DFT results

| crystal | symmetry | theory | remark | result | expt. |
|---|---|---|---|---|---|
| Ca2NiTe4O10Cl2 | P-1 | r²SCAN+U | - | calculated direct band gap 3.75 eV; calculated band gap including spin-orbit coupling 3.44 eV | - |
| CsYZnSe₃ | Cmcm | r²SCAN+rVV10 | - | calculated direct band gap 2.60 eV | band gap = 2.29 eV (orthorhombic, single crystal, (001) face) |
| Er₂Sn₂O₇ pyrochlore | - | r2SCAN | 4f levels left out | calculated direct band gap 3.57 eV; calculated band gap including spin-orbit coupling 3.55 eV; calculated SOC-corrected minimum direct gap 3.55 eV | - |
| Sr2ErMoO6 | P21/c | r²SCAN+U | 4f levels left out | calculated direct band gap 1.01 eV | - |
| PdBr₂ | C2/c | r²SCAN+rVV10 | - | calculated direct band gap 1.23 eV | - |
| ScNbO₄ | Pnc2 | r2SCAN | - | calculated direct band gap 3.82 eV | ScNbO4 (monoclinic wolframite-type, P2/c): band gap = 4.8 eV (powder, UV-vis diffuse reflectance) |
| Cd₂Ge₂AsP₃ | C2 | r2SCAN | - | calculated direct band gap 0.95 eV | - |
| wurtzite BAs | P63mc | r2SCAN | - | calculated direct band gap 2.43 eV | BAs (zinc blende, F-43m): smallest direct gap = 4.12 eV (300 K, spectroscopic ellipsometry) |
| Sr₂Ti₂As₂OF₂ | I4/mmm | r2SCAN | - | calculated direct band gap 0.38 eV | - |
| B₂S₂O₉ | C2 | r²SCAN+rVV10 | - | calculated direct band gap 7.94 eV | - |
| Sr₃SnTe₄ | P4/mmm | r²SCAN+rVV10 | - | calculated direct band gap 0.98 eV; calculated band gap including spin-orbit coupling 0.85 eV | - |
| junitoite (CaZn₂Si₂O₇·H₂O) | - | r2SCAN | - | calculated direct band gap 4.28 eV | - |